DFT results

| Compound | Space group | System | measured | Theory | Remark | Result |
|---|---|---|---|---|---|---|
| Sc5Pt3 | P63/mcm, #193 | - | - | r2SCAN meta-GGA | - | net moment 0.00 μB per atom |
| ThNbC2 | Pnma, #62 | - | - | r2SCAN with the coupling to phonons | - | Sommerfeld coefficient γ in r2SCAN 4.04 mJ/(mol K²) |
| ordered GaSb0.5P0.5 | I-42d, #122 | - | - | Boltzmann equation in r2SCAN+rVV10 | - | share of the lattice thermal conductivity that is tunnelling between modes at 300 K by the Boltzmann equation in r2SCAN 0.54 %; ratio of the best direction's lattice thermal conductivity to the worst's at 300 K by the Boltzmann equation in r2SCAN 1.13; lattice thermal conductivity in its worst direction at 300 K by the Boltzmann equation in r2SCAN 25.21 W/(m K); mean width of the phonons, as a share of their frequency, at 300 K by the Boltzmann equation in r2SCAN 0.45 %; mean lattice thermal conductivity at 300 K by the Boltzmann equation in r2SCAN 27.41 W/(m K) |
| Na2ZnIn3(31-2) | Cm, #8 | - | - | r2SCAN meta-GGA | - | surface energy 0.49 J/m² |
| ZnScGaO4 | R3m | - | - | a fit to the RPA's screening (on r2SCAN's bands) | - | inverse range of the screening 1.45 Å⁻¹ |
| Dy3CuSiS7 | P63 | - | - | r2SCAN+rVV10 | - | energy of formation -1.81 eV per atom |
| α-Sb2O3 | - | - | Sb2O3 (Pccn): highest zone-centre phonon = 683.3 cm⁻¹ (powder, Raman) | r2SCANh | without LO-TO splitting | top optical phonon 748 cm⁻¹ |
| tsumoite (BiTe) | - | (0001)-oriented surface | - | r2SCAN+D4 | - | work function 4.58 eV |
| NiAs2O6(10-11) | P-31m, #162 | - | - | r2SCAN meta-GGA | - | surface energy 1.07 J/m² |
| Zn2VO4 | Imma, #74 | - | - | r2SCAN meta-GGA | - | net moment 0.00 μB per atom |
| BaNbS3(211) | Pm-3m, #221 | - | - | r2SCAN meta-GGA | - | surface energy 0.52 J/m² |
| Cr2Ga | I4/mmm, #139 | - | - | r2SCAN meta-GGA | - | largest atomic moment 2.63 μB; magnetisation 0.00 T; size of the spin polarisation at Fermi level 0.00 %; lead of parallel spins over the best other order -308 meV per magnetic atom |